orthorhombic NbWO5 (Amm2, No. 38) was studied in HSE06, where its average DOS within approximately ±0.2 eV of the Fermi level equals 0.205 states/eV per atom.
tetragonal FrTl2TaO4 (I-42m, No. 121) was studied in MS1, where its electron band mass equals 0.46 m₀.
tetragonal Pb4F4I3Br (I4mm, No. 107) was studied in HSE06, where its calculated smallest direct gap equals 2.787 eV.
Within LDA, monoclinic Mg2HgS3 (Cc, No. 9) is found to have a calculated bandgap of 1.64 eV.
Within TM, cubic ordered BaZr0.5Ti0.5O3 (Fm-3m, No. 225) (+1.5% axial strain in the [111] direction) is found to have an E_strain of 2.357 meV atom⁻¹ and a σ (uniaxial, tension positive) of 3.737 GPa.
Within HSE06, cubic LiNbOsSn (F-43m, No. 216) is found to have a calculated bandgap of 0.95 eV.
Within HSE06, CsCl-type RhIn (Pm-3m) (-1.6% biaxial strain in the (110) plane) is found to have a calculated bandgap of 0.00 eV.
GeSe (R-3m) was studied in HSEsol, where its calculated smallest direct gap equals 0.356 eV. As measured, GeSe (Pnma) has a smallest direct gap of 1.15 eV (single crystal, room-temperature absorption).
Within SCAN, CaPtCu4 (P-6m2) is found to have an average DOS within approximately ±0.2 eV of the Fermi level of 0.278 states/eV per atom.
Within GFN1-xTB (tight binding), beta-Ga2O3 (C2/m) (-2% uniaxial strain along [010]) is found to have a cell volume per atom of 11.1 Å³ per atom. Measurements on unstrained Ga2O3 (C2/m) find a volume of 10.44 Å³/atom (273 K, diffraction).
orthorhombic RuAl3 (Pmmn, No. 59) (constrained to the AgAl3 lattice) was studied in PBEsol, where its average DOS within approximately ±0.2 eV of the Fermi level equals 0.635 states/eV per atom.
Within SevenNet-0 (machine-learned potential), rhombohedral Au2CuSn (R3m, No. 160) (-1% (10-10) biaxial strain) is found to have a cell volume per atom of 19.6 Å³ per atom.
orthorhombic Na4AuBr3 (Cmmm, No. 65) was studied in GAM, where its cell volume per atom equals 29.0 Å³ per atom.
Within HISS+SOC, hexagonal SrGaSi (P-6m2, No. 187) is found to have an average DOS within approximately ±0.2 eV of the Fermi level of 0.279 states/eV per atom and a mean Fermi speed of 7.767 10⁵ m/s.
Within PBEsol, trigonal BaSbBiO6 (P312, No. 149) (remark: without LO-TO splitting) is found to have a maximum zone-center phonon frequency (no LO-TO splitting) of 614 1/cm.
Sc2IrSn (P4/mmm) was studied in SevenNet-0 (machine-learned potential), where its c44 equals 12.60 GPa, its VRH Poisson's ratio equals 0.397, its longitudinal wave speed c_L in a polycrystal equals 3.793 km/s, its transverse acoustic velocity v_T in polycrystalline form equals 1.568 km/s and its Debye temperature from elastic constants equals 193.7 K.
Na2PdO3 (C2/m) was studied in r²SCAN+D3(BJ)-ATM, where its cell volume per atom equals 10.9 Å³ per atom.
Within vdW-DF2, rhombohedral thallium bismuth sulfide (TlBiS2) (R3m, No. 160) is found to have a cell volume per atom of 30.6 Å³ per atom. In experiments on TlBiS2 (R-3m), the volume is 26.59 Å³/atom (295 K, diffraction).
Within HSE06, tetragonal Cu2Co2PtNi (P4/mmm, No. 123) (remark: doubtful; without LO-TO splitting) is found to have a maximum zone-center phonon frequency (no LO-TO splitting) of 234 1/cm.
Within MACE-MPA-0 (machine-learned potential), rhombohedral CoNi3 (R-3m, No. 166) (biaxially strained by +2.4% in the (0001) plane, cell otherwise fixed) (remark: without LO-TO splitting) is found to have a maximum zone-center phonon frequency (no LO-TO splitting) of 250 1/cm.
Within PBEsol, hexagonal Mo2GaC (P-6m2, No. 187) is found to have a lowest zone-centre optic mode frequency (negative when imaginary) of 118.8 1/cm, a ρ_ab (phonon-limited, 300 K) of 19.96 μΩ-cm, a phonon resistivity ρ_ph parallel to c at room temperature of 53.48 μΩ-cm, a λ_e-ph of 0.519 and a mean free path l_e of conduction electrons at room temperature of 4.969 nm.
Within PET-MAD-S 1.6 (machine-learned potential), CuAlSTe (I212121) is found to have a formation energy of -0.65 eV/atom.
Within PBEsol, monoclinic ordered Hg0.5Zn0.5Se0.75S0.25 (C2, No. 5) is found to have an arithmetic mean of the Voigt and Reuss shear moduli of 21.27 GPa, an E_VRH of 57.09 GPa, a frequency of the highest optical mode at Γ in the computed cell of 300.8 1/cm, an excess enthalpy over a mechanical mixture of I-42d HgZnS2 and I-42d HgZnSe2 of 3.055 meV atom⁻¹, a VRH Poisson's ratio of 0.342 and a longitudinal wave speed c_L in a polycrystal of 3.611 km/s.
trigonal ordered KTaSe0.5S1.5 (P3m1, No. 156) was studied in PET-OMat-S (machine-learned potential), where its bulk modulus K equals 72 GPa.